Calculated properties

Q: What does PBEsol give for B6 Ba1 (#221) (biaxial ε∥ = -2.4%, (110) plane)?
A: The density is 4.570 g/cm³, the mean distance to the nearest neighbour is 1.898 Å, the shortest distance from B to its first shell of neighbours is 1.681 Å, the longest distance from B to its first shell of neighbours is 1.775 Å and the strain normal to the (110) plane is 1.027 %.
Experimentally, unstrained B6 Ba1 (cubic, Pm-3m) has a density of 4.36 g/cm³ (289 K).

Q: What does PBE+U give for Bi1 Mn1 O6 Sr2 (#225)?
A: The calculated gap between filled and empty bands at the mesh's k-points, which can be wider than the band gap (0 if under 0.1 eV) is 0.00 eV.

Q: What does PBE give for Sr5Si3 (I4/mcm)?
A: The formation energy is -0.40 eV/atom.
Experimentally, it has a formation enthalpy of -350 kJ/mol (powder, 298 K, Knudsen effusion mass spectrometry and weight loss).

Task: estimate the PBE0@PBE result for ordered W0.25Mo0.75S2 (#187) (biaxial ε∥ = -0.5%, (0001) plane).
Answer: calculated smallest direct gap 3.011 eV

Q: What does r²SCAN give for Fe1 Mn1 Sn1 (#194)?
A: The calculated band gap is 0.00 eV.

Task: estimate the r²SCAN result for half-Heusler HfPtSn.
Answer: hole mass (harmonic mean over directions) 0.380 m_e

Task: estimate the MACE-MPA-0 (machine-learned potential) result for Al1 Ga2 In1 Sb4 (#160).
Answer: elastic constant C44 19.27 GPa, Poisson's ratio (Hill average) 0.291, Vickers hardness (empirical estimate) 3.430 GPa, longitudinal speed of sound in a polycrystal 3.892 km/s, transverse speed of sound in a polycrystal 2.113 km/s and elastic Debye temperature 222.6 K

Task: estimate the PBE+U result for Na2Ni2F7 (Imma).
Answer: net magnetic moment 0.09 μB/atom

Task: estimate the r²SCAN result for Pd1 S2 (#61) (remark: doubtful).
Answer: density of states within about 0.4 eV of the Fermi level 0.171 states/eV per atom

Task: estimate the PBE result for Ca2 Hf3 O9 Pb1 (#123).
Answer: hole mass (harmonic mean over directions) 1.681 m_e

Q: What does PBE give for ordered AlP0.4As0.6 (#160) (+1% equibiaxial strain in (0001), other strain components zero)?
A: The hole mass (harmonic mean over directions) is 0.272 m_e, the energy relative to the unstrained cell is 2.348 meV/atom and the mean in-plane stress, positive in tension is 1.722 GPa.

Task: estimate the PBE result for Cu5 In3 O4 (#5) (biaxial ε∥ = +0.75%, (100) plane).
Answer: energy relative to the unstrained cell 0.052 meV/atom and mean in-plane stress, positive in tension 0.226 GPa

Q: What does LAK give for Mg3Cd3Zn2O8 (Pmm2) (-3% biaxial strain in the (001) plane)?
A: The calculated band gap is 1.83 eV.

Q: What does r²SCAN+rVV10 give for Bi1 O6 Pb2 Ta1 (#123)?
A: The density of states at the Fermi level is 0.170 states/eV per atom.

Q: What does PET-OMat-S (machine-learned potential) give for alpha-NiS (#194)?
A: The lowest optical phonon at the zone centre (negative if imaginary) is 100.0 cm⁻¹.

Q: What does r²SCAN give for ordered Sn0.5Ge0.125Si0.375 (#160) (remark: doubtful: it includes the strain energy of another functional's geometry)?
A: The formation energy is 0.20 eV/atom.

Q: What does optB88-vdW give for ordered In2S1.5Se1.5 (#10) (remark: doubtful: it includes the strain energy of another functional's geometry)?
A: The formation energy is -0.60 eV/atom.

Q: What does MS2 give for HgMgSe2 (P3m1) (P3m1 order with 12% unlike pairs) (remark: doubtful: it includes the strain energy of another functional's geometry)?
A: The formation energy is -0.76 eV/atom.

Task: estimate the LAK result for C1 Ge2 Pb1 (#160) (biaxial ε∥ = +1.6%, (11-20) plane).
Answer: density of states within about 0.2 eV of the Fermi level 0.085 states/eV per atom

Q: What does PET-OMat-S (machine-learned potential) give for As4 Ga3 In3 Sb2 (#156) (remark: without LO-TO splitting)?
A: The highest zone-center phonon frequency is 234 cm-1.

Q: What does PBE give for Se5 Ta2 (#65) (external pressure of 1.5 GPa)?
A: The lattice constant a is 5.134 Å, the lattice constant b is 15.35 Å, the lattice constant c is 4.983 Å, the density is 6.400 g/cm³, the mean distance to the nearest neighbour is 2.503 Å and the shortest distance from Ta to its first shell of neighbours is 2.466 Å.

Q: What does PBEsol give for ZrTa2Nb3N6 (Cm)?
A: The density of states within about 0.4 eV of the Fermi level is 0.274 states/eV per atom.

Q: What does PBEsol give for bromellite (BeO) ([11-20] axis strained uniaxially by +3%)?
A: The volume is 7.0 Å³/atom.
In the lab, unstrained BeO (P63mc) shows a volume of 6.90 Å³/atom (diffraction).

Q: What does PBE give for a sheet of Hf1 Pt2 S1 Se5 (uniaxial ε = -2% along the shortest lattice translation) (remark: doubtful)?
A: The electron affinity is 4.72 eV.